Computed values

- TiCuRhGa (F-43m): DFT-r2SCAN atomic volume 13.8 Å³/atom
- tetragonal Ba$_4$Hf$_3$O$_{10}$ (barium hafnium oxide) (I4/mmm, tetragonal), at 2 GPa: DFT-r2SCAN atomic volume 15.3 Å³/atom
- tetragonal Ag$_2$CuSiTe$_4$ (I-42m, tetragonal), uniaxial strain ε = +1% along [001]: DFT-PBEsol (remark: without LO-TO splitting) highest-frequency Γ mode without LO–TO splitting 319 cm^-1
- monoclinic In$_6$NbSbTe$_4$ (C2/m, monoclinic): DFT-r2SCAN E$_f$ -0.05 eV per atom
- TiTaCr4 (F-43m): revTPSS atomic volume 13.2 Å³/atom
- rhombohedral GaAlNP (R3m, rhombohedral), (0001) plane strained biaxially by +0.5%: DFT-r2SCAN cell length a 3.537 Å, lattice parameter c 17.32 Å, ρ$_{calc}$ 3.762 g cm⁻³, mean distance to the closest neighbouring atom 2.036 Å, shortest Ga–X distance (X in the first shell) 2.126 Å, longest Ga bond length in the first coordination shell 2.324 Å
- orthorhombic Ba-Li compound BaLi$_3$ (Pmmm, orthorhombic): DFT-PBEsol (remark: without LO-TO splitting) highest-frequency Γ mode without LO–TO splitting 296 cm^-1
- rhombohedral AuVS$_2$ (gold vanadium sulfide) (R-3m, rhombohedral): DFT-r2SCAN atomic volume 17.1 Å³/atom [lab value: AuVS2 (P63/mmc): volume 16.49 Å³/atom (diffraction)]